Simulation summary

GGA-PBE predicts that AgInSeTe (I212121) (-0.8% biaxial strain in the (001) plane) has a V/N of 31.8 Å³ per atom.
GGA-PBEsol predicts that Ca2HfZrO6 (Fm-3m, no. 225) has a V/N of 13.6 Å³ per atom.
PET-MAD-S 1.6 (machine-learned potential) gives MoGa (P213) a V/N of 15.2 Å³ per atom.
PBE+U gives NaCoV2O6 (C2/m, no. 12) a V/N of 12.7 Å³ per atom.
MACE-MPA-0 (machine-learned potential) gives Pb2ZrTiO6 (Pmm2) (-0.5% biaxial strain in the (100) plane) (remark: doubtful: it relaxed to a cell whose proportions differ from the given one's by over 8%) a V/N of 14.6 Å³ per atom.
BLYP predicts that Mg2SO (P4/mmm, no. 123) (+0.5% biaxial strain in the (001) plane) has a V/N of 14.8 Å³ per atom.
GGA-PBE gives PdPtGeSi (Pm, no. 6) a V/N of 16.1 Å³ per atom.
vdW-DF-C09 predicts that BaAl2TiO6 (P4/mmm, no. 123) has a V/N of 10.4 Å³ per atom.
PET-OMat-S (machine-learned potential) gives Fe2Co4ZnSi (R-3m) a V/N of 11.3 Å³ per atom.
GGA-PBEsol predicts that wurtzite InSb (P63mc, no. 186) has a V/N of 35.1 Å³ per atom. In the lab, InSb (F-43m) shows a volume of 33.98 Å³/atom (diffraction).
r2SCAN meta-GGA gives TaNbC2 (P-6m2, no. 187) a V/N of 13.1 Å³ per atom.
rev-vdW-DF2 predicts that Al2PBr (P-6m2, no. 187) (at 8 GPa) has a V/N of 21.8 Å³ per atom.